K3FeO4 (Pnma): theory against experiment

Volume: calculated: r²SCAN 16.92 Å³/atom; r2SCAN+U 16.81 Å³/atom; r2SCANh 16.68 Å³/atom | expt.: 17.15 Å³/atom (diffraction)